With r2SCAN+rVV10, we obtain for CaY2O4 (Fd-3m) an E_form of -3.67 eV per atom. Calculations on DyO3V (No. 62) with r2SCAN+U yield an incompressibility of 202 GPa. Calculations on Ag3O4 (No. 14) with DFT-r2SCAN yield an incompressibility of 80 GPa. With derived from HSE06, and from the study of self-trapping (r2SCAN, with the carrier's self-interaction removed), with any spin-orbit correction, we obtain for PbCuAsO4 (P-1) a calculated E_g (incl. any SOC shift) − STH level depth of 2.01 eV. Calculations on tetradymite-type Bi2Se2Te with r2SCAN+D4 yield an incompressibility of 31 GPa. With DFT-r2SCAN, we obtain for BeTaZn (No. 74) an E_form of -0.17 eV per atom. With the study of adsorption in HSE06 (starting from r2SCAN's structures), we obtain for the C2NTi3(010) surface (No. 71) an energy of adsorption of OH from the Heyd–Scuseria–Ernzerhof (HSE06) functional of -0.04 eV, an E_ad of Cl using HSE06 of -0.70 eV and a HSE06 adsorption energy of Cl relative to that of OH of -0.658 eV. With r2SCAN+U+rVV10, we obtain for NiV2O6 (C2/c) a cell volume per atom of 12.9 Å3/atom. Experiment gives NiV2O6 (P-1) a volume of 10.88 Å³/atom (diffraction). With DFT-r2SCAN, we obtain for Si3Ta2V3 (No. 72) a modulus of rigidity (G) of 101 GPa and a Young's modulus (Y) of 262 GPa. With DFT-r2SCAN, we obtain for the (331) surface of Ca7MgF16 (Fm-3m) a surface energy γ of 0.60 J/m2. Calculations on BeTe2Ti6 (No. 189) with DFT-r2SCAN yield a density ρ of 5.90 g cm⁻³, a signed distance to the hull of all other phases (positive above) of -24 meV/atom, a cohesive energy of 4.51 eV per atom and a DOS at the Fermi level of 0.51 per eV per atom. Calculations on the Ba2O8Si3(100) surface (No. 4) with DFT-r2SCAN yield a ΔE_ads(H2O) at a metal/metalloid cation site of -1.24 eV, a ΔE_ads(NH3) at a metal/metalloid cation site of -0.90 eV and a cation-site adsorption energy of H2O relative to that of NH3 of -0.34 eV.